First-principles data

* rhombohedral MnCoSn2O6 [#146]: DFT-PBE (remark: not the ground state) length of lattice vector a 5.389 Å, lattice parameter c 14.24 Å, calculated density 6.222 g/cc, mean NN distance 2.068 Å, shortest O nearest-neighbour distance 2.055 Å, maximum distance from O to its first-shell neighbors 2.373 Å
* monoclinic ordered Zr0.25Ti0.75Si [#6], +2.4% equibiaxial strain in (001): DFT-PBEsol length of lattice vector a 5.178 Å, b 3.750 Å, lattice parameter c 6.464 Å, calculated density 4.594 g/cc, mean NN distance 2.531 Å, shortest Ti nearest-neighbour distance 2.570 Å
* ZrTi2VSi4 [Pmmm]: DFT-PBE length of lattice vector a 3.623 Å, b 4.377 Å, lattice parameter c 7.609 Å, calculated density 4.820 g/cc, mean NN distance 2.590 Å
* MoSSe [P3m1], +1.5% biaxial strain in the (0001) plane: PBE+D3(BJ) length of lattice vector a 3.258 Å, lattice parameter c 24.65 Å, calculated density 6.069 g/cc, mean NN distance 2.464 Å, shortest Se nearest-neighbour distance 2.522 Å, maximum distance from Se to its first-shell neighbors 2.530 Å [measured: MoSSe (P3m1): a = 3.25 Å (film, 1 layer, 13 K, STM height profile)]
* tetragonal Sr3Fe2O5Br2 [#139], under uniaxial strain of +2.25% in the [001] direction: PBE+D3(BJ) length of lattice vector a 3.915 Å, lattice parameter c 26.13 Å, calculated density 5.095 g/cc, mean NN distance 2.308 Å, shortest Sr nearest-neighbour distance 2.540 Å, maximum distance from Sr to its first-shell neighbors 2.876 Å [measured: unstrained Sr3Fe2O5Br2 (I4/mmm): a = 3.955, c = 25.415 Å (diffraction)]
* monoclinic TaVO5 [#11]: DFT-PBEsol length of lattice vector a 3.896 Å, b 3.717 Å, lattice parameter c 12.38 Å, calculated density 5.778 g/cc, mean NN distance 1.802 Å, lattice angle β of the conventional cell 90.06 deg
* IrPtAl2 [P4/mmm], +1% biaxial strain in the (001) plane: DFT-PBE length of lattice vector a 2.927 Å, lattice parameter c 6.707 Å, calculated density 12.76 g/cc, mean NN distance 2.643 Å, shortest Al nearest-neighbour distance 2.621 Å, maximum distance from Al to its first-shell neighbors 2.927 Å
* rhombohedral Fe3CdSn [#160], +0.75% equibiaxial strain in (0001): DFT-PBE length of lattice vector a 5.337 Å, lattice parameter c 19.83 Å, calculated density 8.120 g/cc, mean NN distance 2.575 Å, shortest Sn nearest-neighbour distance 2.681 Å, maximum distance from Sn to its first-shell neighbors 3.084 Å
* rhombohedral GeSi2C2 [#160], under 4.5 GPa pressure: rev-vdW-DF2 length of lattice vector a 2.876 Å, lattice parameter c 51.73 Å, calculated density 4.110 g/cc, mean NN distance 1.896 Å, shortest Si nearest-neighbour distance 1.802 Å, maximum distance from Si to its first-shell neighbors 1.955 Å
* trigonal Li2MgV3O8 [#159]: PBE+U length of lattice vector a 5.891 Å, lattice parameter c 9.745 Å
* zinc-blende InSb [#216]: DFT-PBEsol length of lattice vector a 6.523 Å, calculated density 5.662 g/cc, mean NN distance 2.824 Å, shortest In nearest-neighbour distance 2.824 Å, maximum distance from In to its first-shell neighbors 2.824 Å [measured: a = 6.478 Å (zincblende), density 5.8 g/cm³]
* TiMo2NiSi4 [Pm], -2% uniaxial strain along [100]: DFT-PBE length of lattice vector a 4.672 Å, b 4.345 Å, lattice parameter c 5.455 Å, calculated density 6.217 g/cc, mean NN distance 2.411 Å, shortest Ni nearest-neighbour distance 2.298 Å
* hexagonal Mg4MnRh [#180]: DFT-PBE length of lattice vector a 5.386 Å, lattice parameter c 13.78 Å
* TaNbIr2 [P4/mmm]: DFT-PBEsol length of lattice vector a 2.847 Å, lattice parameter c 7.695 Å, calculated density 17.52 g/cc, mean NN distance 2.781 Å
* Cs2Pb2Br3I3 [Cmmm]: DFT-PBEsol length of lattice vector a 12.21 Å, b 12.60 Å, lattice parameter c 5.836 Å, calculated density 4.814 g/cc, mean NN distance 3.162 Å, shortest Br nearest-neighbour distance 2.941 Å
* rock-salt HgS, under 4 GPa pressure: DFT-PBE length of lattice vector a 5.480 Å, calculated density 9.393 g/cc, mean NN distance 2.740 Å, shortest Hg nearest-neighbour distance 2.740 Å, maximum distance from Hg to its first-shell neighbors 2.740 Å, relative change in volume ΔV/V0 -5.094 % [measured: HgS (phase not stated) at ambient pressure: density 8.1 g/cm³ (given as specific gravity)]